optB88-vdW run on MnP-type PdSi finished: volume = 15 Å³ per atom [experimental value: volume = 14.51 Å³/atom (diffraction)]
PBEsol+D3(BJ) run on Si2C3 (space group C2/m) finished: volume = 10 Å³ per atom
HISS run on Cu3IrIn8 (space group Pm-3m, #221), P = 3 GPa finished: volume = 20 Å³ per atom
r2SCAN run on high-temperature BaSiO3 finished: volume = 16 Å³ per atom